Simulation summary

1. rocksalt LaTe: DFT (PBEsol) mean linear thermal expansion at 300 K in the full quasi-harmonic approximation by PBEsol 11.3 10⁻⁶/K, share of the other modes' expansion at 300 K that stiffening modes cancel, by PBEsol 4 %; vs experiment: linear thermal expansion coefficient = 18 10⁻⁶/K (293 to 573 K, X-ray)
2. NaZnP in P4/nmm, No. 129: vdW-DF3-opt2 density 3.56 g/cm³, energy above competing phases 15 meV/atom
3. GeF$_4$ in I$\bar{4}$3m, No. 217: DFT (r2SCAN) volume 15.7 Å³/atom; vs experiment: volume = 16.50 Å³/atom (diffraction)
4. LiCoF$_4$ in Cmmm, No. 65: hybrid DFT (HSE06) largest atomic moment 3.15 μB, magnetisation 0.00 T, lead of parallel spins over the best other order -2 meV per magnetic atom; vs experiment: LiCoF4 (P21/c): ordered moment = 3.62 μB (for Co, at 2 K, by neutron diffraction, on a powder)
5. rocksalt InTe: DFT (PBEsol) logarithmic mean energy of the phonons that couple 8.4 meV, London penetration depth without defects 37 nm, coherence length without defects 561 nm, spread of the superconducting gap over the Fermi surface 29 %, product of λ and the phonons' mean square energy 61 meV², depairing current density without defects 13 MA/cm²
6. cubic perovskite PbMoO$_3$: DFT (r2SCAN) largest atomic moment 0.84 μB, magnetisation 0.00 T, size of the spin polarisation at Fermi level 0.0 %, lead of parallel spins over the best other order -145 meV per magnetic atom
7. Ac$_3$PdPt$_2$Sn$_3$ in P$\bar{6}$2m, No. 189: DFT (r2SCAN) volume 25.9 Å³/atom
8. Li$_2$CeN$_2$ in P$\bar{3}$m1, No. 164: DFT (r2SCAN) density 5.02 g/cm³, energy above competing phases -145 meV/atom, cohesive energy 4.46 eV/atom
9. cubic perovskite SrPdH$_3$: DFT (r2SCAN) density 5.85 g/cm³, energy above competing phases -52 meV/atom, cohesive energy 3.16 eV/atom, states at Fermi level 0.13 per eV per atom
10. LiNbO3-type MgTiO3 in R3c: DFT (r2SCAN) (remark: the crystal is unstable) energy given off in reacting with ice 0.22 eV per molecule
11. LaBiS3 in P21/m: DFT (r2SCAN) density 5.58 g/cm³, energy above competing phases -2 meV/atom, cohesive energy 4.49 eV/atom
12. GaAl$_2$Ge$_3$ in P2/m, No. 10: DFT (r2SCAN) net moment 0.00 μB/atom
13. Li$_3$AgS$_2$ in Ibam, No. 72: r2SCAN+rVV10 energy of formation -1.15 eV/atom
14. ThSe$_2$ in P4/n, No. 85: rev-vdW-DF2 net moment 0.00 μB/atom
15. Na$_4$Al$_3$Si$_3$O$_{12}$I in P$\bar{4}$3n, No. 218: DFT (r2SCAN) density 2.62 g/cm³, energy above competing phases -28 meV/atom, cohesive energy 5.68 eV/atom
16. ZrSe$_2$Cl$_2$ in C2/m, No. 12: r2SCAN+rVV10 net moment 0.00 μB/atom
17. α-PtO$_2$ in P$\bar{3}$m1, No. 164: r2SCAN+D4 least vertical distance from the holes' band to the next, near its edge 1.31 eV, hole mass in the lightest direction 2.04 mₑ, hole mass in the heaviest direction 6.82 mₑ, holes' distance to the next band at their edge 1.85 eV
18. hexagonal antiperovskite LiBa$_3$N: r2SCAN+rVV10 energy of formation -0.40 eV/atom
19. Ba$_2$ZnTeO$_6$ in R$\bar{3}$m, No. 166: G₀W₀@r2SCAN least direct gap by G0W0 from r2SCAN 4.50 eV, excess of the least direct gap over the band gap by G0W0 from r2SCAN 0.10 eV
20. KSnTaS$_5$ in P1, No. 1: G₀W₀@r2SCAN calculated excess of the least direct gap over the band gap by G0W0, before the exciton 0.04 eV
21. La$_3$NbSb$_5$ in P6$_3$/mcm, No. 193: r2SCAN+rVV10 density 7.47 g/cm³, energy above competing phases 42 meV/atom, cohesive energy 4.80 eV/atom, states at Fermi level 0.42 per eV per atom
22. LaCoC$_2$ in Amm2, No. 38: DFT (PBEsol) logarithmic mean energy of the phonons that couple 25.4 meV, product of λ and the phonons' mean square energy 380 meV²
23. RaAg2 in Fd-3m: DFT (r2SCAN) net moment 0.00 μB/atom
24. Ta$_2$MoH$_2$ in C2/m, No. 12: DFT (PBEsol) density 13.77 g/cm³, states at Fermi level 0.27 per eV per atom